First-principles data

With DFT (r2SCAN), we obtain for tetragonal CuZr2Hf (No. 123) ((001)-plane biaxial strain: +1.6%) a density of states within about 0.2 eV of the Fermi energy of 0.876 states/eV per atom, an average Fermi velocity of 2.846 10⁵ m/s, an E_strain of 4.628 meV atom⁻¹ and an average in-plane normal stress (+ tensile, − compressive) of 2.067 GPa.
With hybrid DFT (HSE06), we obtain for hexagonal CuY (No. 194) (remark: without LO-TO splitting) a maximum zone-center phonon frequency (no LO-TO splitting) of 274 cm^-1.
Calculations on monoclinic ZnMg2Te3 (No. 9) with DFT (r2SCAN) yield an average volume per atom of 32.0 Å³/atom.
With DFT (PBEsol), we obtain for hexagonal GaInV4C2 (No. 187) an average volume per atom of 12.3 Å³/atom.
With DFT (LDA), we obtain for monoclinic VTaSi2 (No. 10) a density of states within about 0.2 eV of the Fermi energy of 0.630 states/eV per atom and an average Fermi velocity of 4.919 10⁵ m/s.
With BLYP+U, we obtain for tetragonal CdK2GeO4 (No. 82) (remark: doubtful: it relaxed to a cell whose proportions differ from the given one's by over 8%) a me* of 0.42 mₑ.
Calculations on rhombohedral WPbF6 (No. 148) with DFT (r2SCAN) yield an average volume per atom of 16.7 Å³/atom.
Calculations on trigonal HfTiSSe3 (No. 156) with hybrid DFT (HSE06) yield a computed band gap of 0.41 eV.
With LDA (VWN), we obtain for Au2CuPS4 (I-4) (remark: doubtful: the gap is so narrow that the bands may be crossed or inverted) a computed band gap of 0.12 eV.
With SevenNet-0 (machine-learned potential), we obtain for cubic GaMgCaSr (No. 216) (remark: without LO-TO splitting) a maximum zone-center phonon frequency (no LO-TO splitting) of 150 cm^-1.
Calculations on Mg3HgS4 (P-43m) with DD-r²SCANH+SOC yield a computed smallest valence-to-conduction band gap at the same k-point of 3.665 eV.
Calculations on monoclinic PbThRb2SeS3 (No. 6) with hybrid DFT (HSE06) yield a heat of formation of -1.51 eV/atom.
Calculations on tetragonal Ti2Ba3S6 (No. 139) with optB88-vdW yield a magnetic moment per atom of 0.07 Bohr magnetons per atom.
With DFT (r2SCAN), we obtain for ZnSe (R3m) (+2% biaxial strain in the (0001) plane, other dimensions held) (remark: without LO-TO splitting) a maximum zone-center phonon frequency (no LO-TO splitting) of 228 cm^-1. As measured, unstrained ZnSe (zinc blende, F-43m) has a highest zone-centre phonon of 205 cm⁻¹ (powder, 300 K, Raman scattering).
With N12, we obtain for tetragonal Zn4Ag3Pd (No. 123) a min. optical phonon freq. at Γ (imag. as negative) of 41.07 cm^-1.
With hybrid DFT (HSE06), we obtain for tetragonal ordered W1.5Mo0.5Ru (No. 123) (in the unit cell of Nb3MoRu2) a density of states within about 0.2 eV of the Fermi energy of 0.907 states/eV per atom.
With PET-OMAD-S (machine-learned potential), we obtain for orthorhombic HgCu2SiSe2Te2 (No. 42) a heat of formation of -0.16 eV/atom.
With TM, we obtain for cubic BiSrNa (No. 216) an average volume per atom of 38.1 Å³/atom.
With LAK, we obtain for Ag2Al2Se2TeS (P1) a heat of formation of -0.72 eV/atom.
With vdW-DF-cx, we obtain for monoclinic Al2In2PSb2As (No. 5) a computed smallest valence-to-conduction band gap at the same k-point of 0.744 eV.
With DFT (PBEsol), we obtain for trigonal Al2InP2Sb (No. 156) a Debye temperature derived from elastic moduli of 292.1 K.
With M05, we obtain for ceria (CeO2) (No. 225) (+1.5% strain along [001], no Poisson relaxation) a computed smallest valence-to-conduction band gap at the same k-point of 4.465 eV. In experiments on unstrained CeO2 (fluorite, Fm-3m), the smallest direct gap is 3.37 eV (powder, diffuse reflectance).
Calculations on monoclinic C2CdN2S2 (No. 14) with DFT (LDA) (remark: doubtful: it includes the strain energy of another functional's geometry) yield a heat of formation of 0.13 eV/atom. In experiments on C2CdN2S2 (phase not stated), the formation enthalpy is 12.43 kcal/mol (298 K).
With DFT (LDA), we obtain for Mo6PtAg (Pm-3) (remark: doubtful: it includes the strain energy of another functional's geometry) a heat of formation of 0.10 eV/atom.
With HISS, we obtain for trigonal SnPb5S5Te (No. 156) (remark: doubtful) a computed band gap of 0.68 eV.
Calculations on delafossite InCuO2 (No. 166) with WC yield a computed smallest valence-to-conduction band gap at the same k-point of 0.598 eV.
Calculations on tetragonal InAuBaGe2 (No. 107) with MACE-MPA-0 (machine-learned potential) yield a min. optical phonon freq. at Γ (imag. as negative) of 42.85 cm^-1.
With DFT (PBEsol), we obtain for trigonal Zn2NaRbP2 (No. 164) a Debye temperature derived from elastic moduli of 326.8 K.
Calculations on trigonal Zn7CdS5Se3 (No. 156) with PET-OMat-S+D3(BJ) (machine-learned potential) yield a shear modulus (VRH average) of 28.27 GPa, a Young's modulus E in the Hill approximation of 74.47 GPa, a single-crystal elastic constant C11 of 106.2 GPa, a single-crystal elastic constant C12 of 51.75 GPa, a single-crystal elastic constant C13 of 41.31 GPa and a single-crystal elastic constant C33 of 130.2 GPa.
With hybrid DFT (HSE06), we obtain for tetragonal LuAsO4 (No. 88) (in the unit cell of LuVO4) a computed band gap of 5.79 eV.
Calculations on tetragonal Al6P2As3Sb (No. 115) with PET-OMAD-S+D3(BJ) (machine-learned potential) yield a shear modulus (VRH average) of 34.83 GPa, a Young's modulus E in the Hill approximation of 90.27 GPa, a single-crystal elastic constant C11 of 123.0 GPa, a single-crystal elastic constant C12 of 39.24 GPa, a single-crystal elastic constant C13 of 58.49 GPa and a single-crystal elastic constant C33 of 104.8 GPa.
With hybrid DFT (HSE06), we obtain for cubic AlIrFeHf (No. 216) an incompressibility of 215 GPa.